Calculated properties

| compound | space group | system | method | remark | result | measured |
|---|---|---|---|---|---|---|
| HgZn3Ag4Zr8 | Immm | - | DFT-PBEsol | - | formation enthalpy -0.16 eV/atom | - |
| PbFCl-type LaSF | - | - | DFT (r2SCAN) | - | V/N 19.0 Å^3/atom | volume = 19.09 Å³/atom (diffraction) |
| Co8Ir | I4/mmm | - | DFT-PBEsol | - | V/N 10.9 Å^3/atom | - |
| PtMo2W | Amm2 | - | BEEF-vdW | - | DOS within ~0.2 eV of EF 0.862 states/eV per atom | - |
| AgCuNi12Pd2 | Cmmm | - | BEEF-vdW | doubtful: it includes the strain energy of another functional's geometry | formation enthalpy 0.09 eV/atom | - |
| Tl2PtF6 | P-3m1 | +3% axial strain in the [1-100] direction | DFT-PBEsol | - | computed Eg 2.23 eV | - |
| Bi4As3Se | Pm | - | DFT-PBEsol | - | formation enthalpy -0.06 eV/atom | - |
| CoIr4Ru3 | Amm2 | - | SevenNet-l3i5 (machine-learned potential) | - | bulk modulus B0 326 GPa | - |